ilmenite-type ZnTiO3 (R-3) / r2SCAN / cell volume per atom: 10.4 A^3/atom
Fe2 Mn1 Ni9 (P-3m1) / SevenNet-0 (machine-learned potential) / ΔH_f: -0.05 eV atom⁻¹
Lu1 O4 Ta1 (P2/c), +0.75% uniaxial strain along [100] / MACE-MPA-0 (machine-learned potential) (remark: doubtful: this method may have relaxed the cell to another structure than the given one) / cell volume per atom: 12.6 A^3/atom [expt.: unstrained Lu1 O4 Ta1 (P2/c): volume = 11.92 Å³/atom (diffraction)]
CsCl-type TlI / PBE / computed VBM–CBM gap: 1.80 eV [expt.: TlI (Cmcm): band gap = 2.79 eV]
ordered AlSe0.75S0.25 (P3m1) / PET-OMAD-S+D3(BJ) (machine-learned potential) / ΔH_f: -0.66 eV atom⁻¹
ordered W0.5Mo0.5GeSi (Cm) / optB88-vdW (remark: doubtful: it includes the strain energy of another functional's geometry) / ΔH_f: -0.08 eV atom⁻¹
C1 O2 (P6_422) / MACE-MPA-0 (machine-learned potential) / ΔH_f: -0.72 eV atom⁻¹
Al7 Co1 (Pmmm), +1% biaxial strain in the (001) plane / MEAM (force field) / strain energy: 1.363 meV atom⁻¹ / mean in-plane stress (negative in compression): 1.425 GPa
ordered Sn0.25Ge0.25Si0.5O2 (Pmmm) / PBE (remark: doubtful: it includes the strain energy of another functional's geometry) / ΔH_f: -1.91 eV atom⁻¹
Cd1 Pb1 S1 Se1 (P3m1), +1% uniaxial strain along [11-20] / r2SCAN / cell volume per atom: 25.1 A^3/atom
ordered In0.5GaAl0.5Se3 (R3) / PBEsol / mass density: 5.697 g/cm³ / ⟨d_NN⟩: 2.540 angstrom / unit-cell parameter a: 6.561 angstrom / cell parameter along the c axis: 17.71 angstrom / average Se-site bond length (first coordination sphere): 2.600 angstrom
ordered PbZr0.5Ti0.5O3 (I4/m) / r2SCAN / computed VBM–CBM gap: 2.46 eV